| Compound | Space group | Case | measured | Functional | Remark | Result |
|---|---|---|---|---|---|---|
| SrCu2GeS3Se | P1 | - | - | DFT (r2SCAN) | doubtful | ε$_s$ 11.0 |
| rubidium potassium gold arsenide (RbKAuAs) | P2$_1$/m | - | - | DFT (PBEsol) | - | calculated E$_g$ (direct) 0.893 eV |
| Y6C3Se2S | C2/m | +1.5% biaxial strain in the (001) plane, other dimensions held | - | r2SCAN+D3(BJ)-ATM | - | strain-induced change in total energy 7.112 meV atom⁻¹; average in-plane normal stress (+ tensile, − compressive) 3.766 GPa |
| Ni-In-Bi compound Ni$_3$In$_2$Bi | P6/mmm | - | - | HISS | - | K$_0$ 118 GPa |
| cesium potassium lanthanum chloride (Cs$_2$KLaCl$_6$) | Fm$\bar{3}$m | - | - | DFT (PBEsol) | - | heat of formation -2.21 eV per atom |
| cubic perovskite SrFeO$_3$ | Pm$\bar{3}$m | - | ordered moment = 2.7 μB (cubic perovskite, for Fe, spiral order, near-stoichiometric oxygen) | DFT (PBEsol) | - | DOS within ~0.4 eV of E$_F$ 0.240 states/eV per atom; spin polarisation of the electronic states near the Fermi level -33.42 %; maximum local spin moment 2.676 Bohr magnetons |
| Mg-Sr-Cu compound MgSrCu$_2$ | P6$_3$/mmc | - | - | DFT (r2SCAN) | - | V/N 23.0 Å3/atom |
| Sc-Bi compound Sc$_3$Bi$_2$ | R$\bar{3}$m | - | - | DFT (LDA) | - | heat of formation -0.52 eV per atom |
| yttrium zinc aluminum carbide (Y$_2$ZnAlC) | P4/mmm | - | - | DFT (r2SCAN) | - | V/N 19.4 Å3/atom |
| Mn$_2$HfGeN$_4$ | Cm | - | - | DFT (r2SCAN) | not the ground state | net magnetic moment μ 1.25 μB/atom |
| Na$_3$AsSe$_4$ | I$\bar{4}$2m | on the lattice of Na3SbSe4 | - | SCAN | - | calculated E$_g$ (direct) 1.842 eV |
| rhombohedral CuFeO$_2$ | - | - | saturation moment per atom = 1.25 μB (delafossite, rhombohedral, powder, in a saturating field, 8 K, pulsed-field magnetization) | DFT (r2SCAN) | - | net magnetic moment μ 1.25 μB/atom |